{"compound": "Ca4CoCuAg2N2", "space_group": "No. 139", "system": "lattice parameters set to Sr4CoCuAg2N2 values", "method": "r²SCAN", "magnetic moment [μB/atom]": 0.13}
{"compound": "CrFeCoSi", "space_group": "No. 216", "method": "GGA-PBEsol", "magnetic moment [μB/atom]": 0.62, "experiment": "CrFeCoSi (alloy, Fm-3m): saturation moment per atom = 0.705 μB (saturation magnetization)"}
{"compound": "Pt2Rh3Au4", "space_group": "No. 42", "method": "WC", "magnetic moment [μB/atom]": 0.22}
{"compound": "Mn2Fe3", "space_group": "No. 69", "system": "at 12 gigapascals", "method": "HSE12s", "remark": "doubtful: it relaxed to a cell whose proportions differ from the given one's by over 8%", "magnetic moment [μB/atom]": 3.56}
{"compound": "TiZn", "space_group": "P4/mmm", "method": "r²SCAN", "magnetic moment [μB/atom]": 0.42}
{"compound": "HfFeIrZn", "space_group": "F-43m", "system": "on the lattice of TiFeIrZn", "method": "PBEsol+SOC", "magnetic moment [μB/atom]": 0.17}
{"compound": "MoCoNi2Al2", "space_group": "No. 139", "method": "DFT-LDA", "magnetic moment [μB/atom]": 0.00}
{"compound": "Zr3MnO", "space_group": "Pm-3m", "system": "-1% uniaxial strain along [110]", "method": "PBEsol+U", "magnetic moment [μB/atom]": 0.74}
{"compound": "stannite-type Cu2MnSnSe4", "system": "under biaxial strain of +2% in the (001) plane, other dimensions fixed", "method": "N12", "magnetic moment [μB/atom]": 0.59}
{"compound": "Fe5Sn", "space_group": "No. 164", "method": "DFT-LDA", "magnetic moment [μB/atom]": 1.95}
{"compound": "MnCoPtNi", "space_group": "No. 47", "system": "(001) in-plane biaxial strain of -0.75%", "method": "DFT-LDA", "magnetic moment [μB/atom]": 1.27}
{"compound": "Mn2FeGa", "space_group": "P4/mmm", "method": "HSE", "remark": "doubtful: it relaxed to a cell whose proportions differ from the given one's by over 8%", "magnetic moment [μB/atom]": 2.75, "experiment": "Mn2FeGa (tetragonal Heusler (D0_22-type), I4/mmm): saturation moment per atom = 0.1775 μB (5 K, magnetometry)"}
{"compound": "VNb2Pt", "space_group": "No. 131", "method": "HSE", "magnetic moment [μB/atom]": 0.25}
{"compound": "MnB2", "space_group": "Cmmm", "method": "HISS", "remark": "not the ground state; doubtful: it relaxed to a cell whose proportions differ from the given one's by over 8%", "magnetic moment [μB/atom]": 1.39, "experiment": "MnB2 (P6/mmm): saturation moment per atom = 0.19 μB (per Mn atom, corrected for Mn3B4 impurity)"}
{"compound": "ErMnNi4", "space_group": "No. 216", "method": "HSE", "magnetic moment [μB/atom]": 1.51}
{"compound": "ZrNi3Si2", "space_group": "P6/mmm", "method": "HSE", "magnetic moment [μB/atom]": 0.30}
{"compound": "Hf2ZrTa3Cr6", "space_group": "Cmmm", "method": "optB88-vdW", "magnetic moment [μB/atom]": 0.52}
{"compound": "Mo6CoCu", "space_group": "No. 200", "method": "GGA-PBEsol", "magnetic moment [μB/atom]": 0.11}
{"compound": "MoN2F4", "space_group": "No. 2", "system": "uniaxial strain ε = -1.6% along [100]", "method": "HSE", "magnetic moment [μB/atom]": 0.29}
{"compound": "AgCuMn2O4", "space_group": "P-6m2", "method": "r²SCAN", "remark": "not the ground state", "magnetic moment [μB/atom]": 1.00}
{"compound": "EuSb2O4I", "space_group": "P4/mmm", "method": "LDA+U+SOC", "magnetic moment [μB/atom]": 0.74}
{"compound": "CaReF6", "space_group": "No. 166", "system": "lattice parameters set to SrReF6 values", "method": "HSE", "magnetic moment [μB/atom]": 0.38}
{"compound": "Mn2PtGe", "space_group": "No. 123", "system": "uniaxial strain ε = -3.6% along [100]", "method": "HSE12", "magnetic moment [μB/atom]": 2.17}
{"compound": "Nb2CrMn", "space_group": "No. 225", "system": "lattice parameters set to Nb2CrRu values", "method": "vdW-DF-C09", "magnetic moment [μB/atom]": 0.00}
{"compound": "Ni2GeO4", "space_group": "No. 227", "system": "at 16 gigapascals", "method": "MS-B86bl", "magnetic moment [μB/atom]": 0.57}
{"compound": "Ni2PdO4", "space_group": "No. 65", "method": "r²SCAN+rVV10", "magnetic moment [μB/atom]": 0.00}
{"compound": "Heusler MnCo2Sn", "system": "(001) in-plane biaxial strain of +1.5%", "method": "PBEsol+SOC", "magnetic moment [μB/atom]": 1.26, "experiment": "unstrained MnCo2Sn (Fm-3m): saturation moment per atom = 1.27 μB (saturation magnetisation)"}
{"compound": "Mn2OsSn", "space_group": "No. 216", "method": "SCAN", "magnetic moment [μB/atom]": 2.00}
{"compound": "Hf3VCN3", "space_group": "I4mm", "method": "r²SCAN", "remark": "not the ground state", "magnetic moment [μB/atom]": 0.28}
{"compound": "MnRh2Al3", "space_group": "No. 123", "system": "(001) in-plane biaxial strain of -0.75%", "method": "optB88-vdW", "magnetic moment [μB/atom]": 0.37}
{"compound": "hcp Co", "space_group": "P63/mmc", "system": "+3% shear strain between [1-100] and [0001]", "method": "rMS-RPBEl", "magnetic moment [μB/atom]": 1.67, "experiment": "unstrained Co (P63/mmc): saturation moment per atom = 1.751 μB"}
{"compound": "VAu", "space_group": "P4/nmm", "system": "on the lattice of TiAu", "method": "r²SCAN+SOC", "magnetic moment [μB/atom]": 0.51}